First-principles data

- Ba$_2$GaSnAs (No. 11): DFT-HSE06 calculated direct gap E$_g$,dir 0.629 eV
- CrNiMo$_2$B$_2$ (No. 30): DFT-r2SCAN mass density 8.476 g cm⁻³, average distance from each atom to its closest neighbor 2.156 Å, lattice parameter a 8.875 Å, unit-cell parameter b 5.331 Å, lattice constant c 5.370 Å, mean nearest-neighbour (NN) distance of chromium for a coordination number of 4 2.222 Å
- YNi4GaAl2 (R-3m), (10-10) surface, 4.6 Å film: DFT-r2SCAN near-Fermi-level density of states (DOS, window half-width ≈ 0.2 eV) 0.604 states/eV per atom
- CaY2ZrO6 (R3), Cd substituting for Y (site 2 of 2), 1 in 8: DFT (LDA) substitutional energy 8.41 eV
- Au$_5$CuSn$_6$ (10$\bar{1}$0) (No. 162), t$_{film}$ = 6.4 Å: DFT-r2SCAN surface energy 0.72 J/m2
- PtAuAg$_2$ (010) (No. 12), t$_{film}$ = 5.6 Å: DFT-r2SCAN average distance from each atom to its closest neighbor 2.738 Å, film thickness (nucleus to nucleus) 4.328 Å, shortest interatomic contact 2.676 Å
- rutile SnO2 (P42/mnm): DFT-PBEsol volume 12.2 Å³ per atom [measured: volume = 11.91 Å³/atom (diffraction)]
- YBO$_2$Se (100) (No. 36), t$_{film}$ = 5.6 Å: vdW-DF calculated direct gap E$_g$,dir 3.266 eV